DFT (PBEsol) predicts that the (010) surface of VScB2 in P21/m (4.6 Å film) has a work function Φ of 3.70 eV.
rev-vdW-DF2 predicts that an isolated sheet of orthorhombic germanium monosulfide (3 layers) has an E_vac − E_VBM of 5.10 eV. Measurements on GeS (orthorhombic layered, Pnma) find an ionisation energy of 5.74 eV (XPS).